Computed values

With HSE06+D3, we obtain for Bi3I9La2Te3 (Cm) a theoretical electronic band gap of 1.09 eV. Calculations on As4Pd4Zr3 (P-43m) with r2SCAN+rVV10 yield a theoretical electronic band gap of 0.69 eV. Calculations on Cl2InTl (Pmma) with hybrid DFT (HSE06) yield a theoretical electronic band gap of 1.59 eV. Calculations on CdI2-type zirconium diselenide with hybrid DFT (HSE06) yield a theoretical electronic band gap of 0.96 eV. Experimentally, ZrSe2 (P-3m1) has a band gap of 1.1 eV (1T). With DFT (r2SCAN), we obtain for As2LaNiRh (P4/nmm) a theoretical electronic band gap of 0.00 eV. Calculations on magnesium oxide with DFT (r2SCAN) yield a theoretical electronic band gap of 5.63 eV. In experiments on MgO (Fm-3m), the band gap is 7.7 eV (rock salt). With hybrid DFT (HSE06), we obtain for F6NS2Ta (R-3) a theoretical electronic band gap of 3.72 eV. Calculations on potassium hexahydroxoplumbate(IV) (R-3) with r2SCAN+rVV10 yield a theoretical electronic band gap of 2.80 eV. With hybrid DFT (HSE06), we obtain for Li2HgZnSb2 (P-4m2) a theoretical electronic band gap of 0.18 eV. Calculations on InS2Zr (R-3m) with DFT (r2SCAN) yield a theoretical electronic band gap of 0.00 eV. With DFT (r2SCAN), we obtain for cubic perovskite praseodymium aluminate (remark: 4f levels left out) a theoretical electronic band gap of 3.43 eV. Calculations on Lu3IrSiTe2 (R3m) with DFT (r2SCAN) yield a theoretical electronic band gap of 0.00 eV. Calculations on NaBiTi2O6 (R3) with DD-r2SCANH with spin-orbit coupling yield a theoretical electronic band gap of 4.05 eV. Experimentally, Bi0.5Na0.5TiO3 (rhombohedral perovskite, R3c) has a band gap of 3.07 eV (powder, UV-vis absorption). Calculations on Sr2GaHf2N5 (P3m1) with hybrid DFT (HSE06) yield a theoretical electronic band gap of 1.53 eV. Calculations on ordered K0.75Na0.25Ge (Cmcm) with hybrid DFT (HSE06) yield a theoretical electronic band gap of 1.26 eV. Calculations on Ba3In2N4 (Pnna) with DD-RSH-CAM with spin-orbit coupling yield a theoretical electronic band gap of 2.30 eV. With DFT (r2SCAN), we obtain for AsCsZn (Imma) a theoretical electronic band gap of 1.31 eV. Calculations on alpha-boron oxide (P3121) with hybrid DFT (HSE06) yield a theoretical electronic band gap of 8.46 eV. In experiments on it, the band gap is 9.0 eV (α, hexagonal). Calculations on LiNaO4Y2 (C2) with DD-r2SCANH with spin-orbit coupling yield a theoretical electronic band gap of 7.37 eV. With DFT (r2SCAN), we obtain for marcasite-type osmium diphosphide a theoretical electronic band gap of 0.90 eV. In the lab, it shows an optical gap of 1.2 eV (ceramic, 298 K, approximate, sintered sample, diffuse reflectance). Calculations on gallium(III) sulfide (Imm2) with DFT (r2SCAN) yield a theoretical electronic band gap of 1.94 eV. Experimentally, Ga2S3 (Cc) has a band gap of 2.8 eV. Calculations on LuS3Sc (Pmmn) with hybrid DFT (HSE06) yield a theoretical electronic band gap of 2.24 eV. With hybrid DFT (HSE06), we obtain for As2AuCu2K3 (C2/m) a theoretical electronic band gap of 1.71 eV. Calculations on HNSi2Sr6 (C2/m) with DFT (r2SCAN) yield a theoretical electronic band gap of 0.77 eV.